Simulation summary

SiO2 in I222, #23 by HSE06 → calculated least direct gap 7.54 eV [lab value: SiO2 (P42/mnm): optical gap = 8.75 eV (single crystal, 290 K, optical absorption threshold)]
MoW3Ga2Cu2O16 in P1, #1 by HSEsol → calculated least direct gap 1.82 eV, calculated band gap with spin-orbit coupling 1.73 eV, density 7.65 g/cm³, energy above competing phases 32 meV/atom
Ni4MgO8 in R-3m, #166 by r²SCAN+U → calculated least direct gap 0.78 eV
Na2SiO3 in Pnma, #62 by HSE06 → calculated least direct gap 5.94 eV
GaLiCs2As2 in Cmce, #64 by HSE06+D3 → calculated least direct gap 1.47 eV, calculated band gap with spin-orbit coupling 1.34 eV, density 5.13 g/cm³, energy above competing phases -56 meV/atom
Be3ZnTe4 in I-42m, #121 by HSE06 → calculated least direct gap 2.73 eV, calculated band gap with spin-orbit coupling 2.42 eV
HfSn2O6 in Pmmm by HSE06 → calculated least direct gap 3.27 eV, calculated band gap with spin-orbit coupling 3.27 eV
W2Rb2O7 in C2/c, #15 by r2SCAN → calculated least direct gap 4.98 eV
PtTb6I10 in P-1, #2 by HSE06 (remark: 4f levels left out) → calculated least direct gap 1.19 eV, calculated band gap with spin-orbit coupling 1.02 eV
Lu4O2NH5 in P-42m, #111 by HSE06 → calculated least direct gap 3.51 eV, calculated band gap with spin-orbit coupling 3.48 eV
La2OSeF2 in P63/m by HSE06 → calculated least direct gap 3.59 eV
Ca3C3Se in P-6m2 by B3LYP → calculated least direct gap 3.24 eV, calculated band gap with spin-orbit coupling 2.40 eV, density 2.86 g/cm³, energy above competing phases 79 meV/atom